DFT results

MACE-MPA-0 (machine-learned potential) run on lithium silver telluride (LiAgTe) (F-43m, no. 216) finished: V/N = 24.3 Å^3/atom
EAM (force field) run on Ni-Cu compound Ni2Cu3 (C2/m, no. 12), (001) in-plane biaxial strain of -2% finished: V/N = 11.4 Å^3/atom
rev-vdW-DF2 run on W2SSeTe2 (P3m1, no. 156), under 1 GPa pressure finished: V/N = 21.6 Å^3/atom
PBE+D3(BJ) run on In2GaN2As (P3m1) finished: V/N = 18.1 Å^3/atom
DFT (r2SCAN) run on Nb-Pt-Au compound Nb6PtAu (Pm-3, no. 200), (001) in-plane biaxial strain of -2.4% finished: V/N = 16.9 Å^3/atom
DFT (PBE) run on cadmium zinc selenide (CdZn3Se4) (Pmm2, no. 25), (100) in-plane biaxial strain of +3.6% finished: V/N = 26.2 Å^3/atom
GFN1-xTB (tight binding) run on wurtzite GaP (P63mc), -1.6% uniaxial strain along [0001] finished: V/N = 22.3 Å^3/atom [lab value: unstrained GaP (F-43m): volume = 20.24 Å³/atom (diffraction)]
PET-OMat-S (machine-learned potential) run on Fe-Co-Ni compound FeCo2Ni (P4mm, no. 99) finished: V/N = 11.0 Å^3/atom
PET-OMat-S (machine-learned potential) run on Nb4C3N (Pmm2, no. 25) finished: V/N = 11.6 Å^3/atom
MEAM (force field) run on Mn-Co-Ni compound MnCoNi (P3m1, no. 156), (0001) in-plane biaxial strain of -3% finished: V/N = 11.0 Å^3/atom
MACE-MPA-0 (machine-learned potential) run on Hf-Ta compound HfTa (R-3m, no. 166) finished: V/N = 20.1 Å^3/atom
DFT (PBE) run on Mo3P (I-42m), +1% biaxial strain in the (001) plane finished: V/N = 14.8 Å^3/atom [lab value: unstrained Mo3P (I-42m): volume = 14.46 Å³/atom (173 K, diffraction)]
PET-MAD-S 1.6 (machine-learned potential) run on platinum cobalt nickel silicide (PtCo2NiSi8) (P4/mmm, no. 123), under 4 GPa pressure finished: V/N = 13.1 Å^3/atom
DFT (PBEsol) run on NbO2 (Fm-3m) finished: V/N = 10.3 Å^3/atom [lab value: NbO2 (I41/a): volume = 11.59 Å³/atom (diffraction)]
PET-OMat-S (machine-learned potential) run on Ag-Al compound AgAl (R-3m, no. 166) finished: V/N = 16.9 Å^3/atom
PET-OMAD-S (machine-learned potential) run on In3GaAs2Bi2 (R3m, no. 160) finished: V/N = 31.4 Å^3/atom